Computed values

BeAg2SnSe4 [No. 82] by HSE06 → lattice constant a 5.998 Å, lattice parameter c 10.94 Å, crystallographic density Dx 5.562 g/cm³, average nearest-neighbor distance 2.389 Å, ⟨dNN⟩ for Se 2.243 Å
AlNiF6 [No. 148] by r2SCAN → average nearest-neighbor distance 1.818 Å, mean distance d_avg of the 6 nearest atoms from the Al site 1.806 Å
MgLaAgP2 [No. 156] by PBEsol → compression modulus 80 GPa
B19 WIr [Pmma], +1.6% biaxial strain in the (001) plane by LDA → lowest q = 0 optical phonon frequency ν_opt (minus sign if imaginary) 86.74 1/cm
Ta4AlGe [No. 97] by HSE06 → compression modulus 209 GPa
Zr3V3N4 [No. 155] by PBEsol → atomic volume 12 Å³/atom
Hf3NbCN3 [No. 47], in the Hf3ZrCN3 lattice by r2SCAN+SOC → calculated E_gap 0.0 eV
CuAgS2C2O6F6 [No. 146] by RS-DDH → calculated E_gap 6.1 eV
CuPbSb [P213] by mBEEF → atomic volume 23 Å³/atom
Mg4GeSe5 [I4/m], +0.5% biaxial strain in the (001) plane by TPSS → strain-induced change in total energy 0.113 meV/atom, mean in-plane stress σ∥ (positive = tensile) 0.726 GPa
KRbH2F4 [I422], at 2 GPa by r2SCAN → volumetric strain -5.681 %
PtCu4 [I4/m] by PET-OMAD-S (machine-learned potential) → elastic modulus C44 72.17 GPa, polycrystalline Poisson's ratio ν (Hill average) 0.378, vL (polycrystal) 4.390 km/s, transverse wave speed cT in a polycrystalline solid 1.948 km/s, Debye temperature (elastic) 284.6 K
Ti2MoAlC2 [No. 156] by HSE06 → calculated E_gap 0.0 eV
Al6As5Sb [No. 156], +1.5% biaxial strain parallel to (0001) by PBE0-1/3 → calculated E_gap 2.5 eV
orthorhombic PtSi [No. 62] by r2SCAN → density of electronic states g(E) within roughly 0.2 eV on either side of the Fermi level 0.228 states/eV per atom
LaBrI2 [Cmcm], -3% biaxial strain in the (010) plane by rVV10 → atomic volume 36 Å³/atom
Sc6Al2CN [Fm-3m], +2.4% uniaxial strain along [111] by HSE06 → calculated E_gap 0.0 eV
AgAlSiO4 [No. 82] by PBEsol → enthalpy of formation -2.3 eV/atom
TiSi3C4 [No. 156], +0.8% uniaxial deformation along [1-100] by PBEsol on HSE06 bands + SOC → isotropically averaged hole mobility (T = 300 K) 131.1 cm²/(V s), μh along the stress axis at room temperature 85.11 cm²/(V s), mean transverse hole mobility μh (⊥ loading axis, T = 300 K) 154.1 cm²/(V s)
PbHg4Se4Te [No. 119] by PBEsol → enthalpy of formation -0.2 eV/atom
Cs2SrPb2Se2S2 [No. 12] by DD-PBE0 → calculated direct band gap 2.421 eV
Ti3C2As [P63/mmc] by HSE06 → enthalpy of formation -1.1 eV/atom
Ti4TaWAl6 [No. 12] by r2SCAN → lowest q = 0 optical phonon frequency ν_opt (minus sign if imaginary) 55.44 1/cm
Ta2NbSe6H3 [Cm] by SevenNet-0+D3(BJ) (machine-learned potential) → atomic volume 18 Å³/atom
KNaPb2Br6 [No. 146] by PBEsol → electron effective mass m* 0.61 m0
PdAu [No. 12] by HSE12s → density of electronic states g(E) within roughly 0.2 eV on either side of the Fermi level 0.301 states/eV per atom, avg. Fermi velocity vF 7.351 10⁵ m/s
4H-SiC, -2.4% biaxial strain parallel to (0001) by DD-RSH-CAM → calculated E_gap 3.2 eV [experiment: unstrained SiC (4H, P63mc): band gap 3.3 eV (approximate)]
In3Ga3SSe5 [No. 8] by rVV10 (remark: without LO-TO splitting) → highest Γ-point phonon frequency 290 1/cm
InSn [No. 194] by LDA (VWN) (remark: doubtful) → avg. Fermi velocity vF 10.14 10⁵ m/s
SiC3N4 [No. 6] by r2SCAN+D3(BJ) → static relative permittivity 7
TaAu [Cmme] by PET-MAD-S 1.6 (machine-learned potential) (remark: doubtful: it relaxed to a cell whose proportions differ from the given one's by over 8%) → atomic volume 18 Å³/atom
SrC2 [No. 136] by r2SCAN+rVV10 (remark: without LO-TO splitting) → highest Γ-point phonon frequency 1935 1/cm [experiment: SrC2 (I4/mmm): highest zone-centre phonon 1847 cm⁻¹ (powder, Raman)]